{"formula": "SrPb5Te6", "sg": "C2/m", "case": "at 3 GPa", "xc": "RS-DDH", "calculated direct band gap [eV]": 1.274}
{"formula": "ScTl2InCl6", "sg": "R3", "case": "-1.5% uniaxial strain along [1-100]", "xc": "LC-ωPBE", "calculated direct band gap [eV]": 8.524}
{"formula": "hexagonal LuAlCO", "sg": "P63mc, no. 186", "case": "lattice fixed to that of ScAlCO", "xc": "PBEsol", "calculated direct band gap [eV]": 2.187}
{"formula": "trigonal KNaCu2Se2", "sg": "P-3m1, no. 164", "case": "(0001)-plane biaxial strain: -3%", "xc": "r²SCAN", "calculated direct band gap [eV]": 0.582}
{"formula": "tetragonal SiGe9", "sg": "I-4m2, no. 119", "case": "-1.6% uniaxial deformation along [110]", "xc": "EV93", "calculated direct band gap [eV]": 0.666}
{"formula": "tetragonal LuInOSe2", "sg": "P4/nmm, no. 129", "xc": "PBEsol+U", "calculated direct band gap [eV]": 0.529}
{"formula": "Hg2Cd2SeTe3", "sg": "Fmm2", "xc": "HSE06", "calculated direct band gap [eV]": 0.641}
{"formula": "monoclinic Sn2SSe3", "sg": "C2/m, no. 12", "xc": "r²SCAN+D3(BJ)", "calculated direct band gap [eV]": 1.135}
{"formula": "tetragonal LiBiW2O8", "sg": "I-4, no. 82", "xc": "DD-r²SCANH+SOC", "calculated direct band gap [eV]": 4.738}
{"formula": "orthorhombic In2TaAsO8", "sg": "Cmmm, no. 65", "case": "lattice fixed to that of Ga2TaAsO8", "xc": "HISS", "calculated direct band gap [eV]": 4.819}
{"formula": "triclinic SiGeN2O", "sg": "P1, no. 1", "xc": "LDA", "calculated direct band gap [eV]": 3.759}
{"formula": "SnTaAsO6", "sg": "P312", "xc": "HISS", "calculated direct band gap [eV]": 3.512, "reciprocal of the direction-averaged inverse hole effective mass [m₀]": 1.665}
{"formula": "tetragonal B2NP", "sg": "P-4m2, no. 115", "case": "(110)-plane biaxial strain: +1.2%", "xc": "GFN1-xTB (tight binding)", "calculated direct band gap [eV]": 3.113}
{"formula": "orthorhombic LiNCO", "sg": "Cmcm, no. 63", "xc": "evGW0@r²SCAN", "calculated direct band gap [eV]": 8.519}
{"formula": "rhombohedral LaAuO2", "sg": "R-3m, no. 166", "xc": "HSE06", "calculated direct band gap [eV]": 3.805}
{"formula": "monoclinic Cs3NaAu2AsP", "sg": "Pm, no. 6", "xc": "HSE06", "calculated direct band gap [eV]": 0.875}
{"formula": "RbSrCaO6I", "sg": "R3", "case": "at 5 GPa", "xc": "PBEsol0", "calculated direct band gap [eV]": 6.330}
{"formula": "rhombohedral InGa4P5", "sg": "R3m, no. 160", "case": "+2% uniaxial deformation along [0001]", "xc": "HISS", "calculated direct band gap [eV]": 2.273}
{"formula": "monoclinic CsRbK2Au2Sb2", "sg": "Pm, no. 6", "xc": "PBE0", "calculated direct band gap [eV]": 2.297}
{"formula": "trigonal GaAlAsBi", "sg": "P3m1, no. 156", "case": "lattice fixed to that of GaAlAsSb", "xc": "HSE06", "calculated direct band gap [eV]": 0.279}
{"formula": "tetragonal RbLiCaSe2", "sg": "I-4m2, no. 119", "xc": "HSE06", "calculated direct band gap [eV]": 3.762}
{"formula": "fluorite cadmium(II) fluoride", "expt.": "smallest direct gap 8.4 eV", "xc": "GW (G0W0 from HSE06)", "calculated direct band gap [eV]": 7.243}
{"formula": "rhombohedral AcKSe2", "sg": "R-3m, no. 166", "case": "(0001)-plane biaxial strain: -1%", "xc": "r²SCAN", "calculated direct band gap [eV]": 3.077}
{"formula": "orthorhombic InGa2P3", "sg": "C2221, no. 20", "case": "lattice fixed to that of InGa2As3", "xc": "r²SCAN+rVV10", "calculated direct band gap [eV]": 0.914}